Simulation summary

We ran HSEsol on Sc₂YN₃ (Immm) (-0.5% uniaxial strain along [100]) and found that its theoretical band gap is 0.83 eV.
We ran LDA on Zn₆CdO₇ (Imm2) (on the lattice of MgZn6O7) and found that its hole mass (harmonic mean over directions) is 0.378 m_e.
When SbFeO₃ (R3m) (-0.75% uniaxial strain along [0001]) is calculated with r2SCAN+rVV10, the net moment is 0.00 μB per atom.
When Al₇PAs₅Sb (R3m) is calculated with TPSS, the hole mass (harmonic mean over directions) is 0.298 m_e.
We ran r2SCAN on a two-dimensional structure of PtAsF (+3% uniaxial strain in its plane, at right angles to a shortest lattice vector) and found that its theoretical smallest direct gap is 2.334 eV.
We ran PET-OMat-S+D3(BJ) (machine-learned potential) on Zr₂HfSiO₈ (C2/m) (-2% uniaxial strain along [100]) and found that its volume is 11.3 Å³ per atom.
When MoTiN₂ (P3̄m1) (on the lattice of HfMoN2) is calculated with PBE, the density of states within about 0.2 eV of the Fermi level is 0.342 states/eV per atom.
When AlCuNi (P3m1) is calculated with EAM (force field) (remark: doubtful: it relaxed to a cell whose proportions differ from the given one's by over 8%), the shear modulus (Hill average) is 24.65 GPa, the Young's modulus (Hill average) is 65.87 GPa, the elastic constant C11 is 109.5 GPa, the elastic constant C12 is 48.81 GPa, the elastic constant C13 is 38.94 GPa and the elastic constant C33 is 131.0 GPa.
When Ga₂TeSe (R3m) is calculated with LDA, the energy of formation is -0.42 eV per atom.
When antiperovskite GaMn₃C (spins alternating (111) planes) is calculated with PBEsol, the volume is 10.8 Å³ per atom. Experiment gives GaMn3C (Pm-3m) a volume of 11.83 Å³/atom (diffraction).
When ZnSiN2 (P3m1) is calculated with PBEsol, the mean electron mass is 0.23 electron masses.
When KNaFeF4 (I4mm) (at 3 GPa) is calculated with PBEsol, the largest spin moment on one atom is 3.225 μB.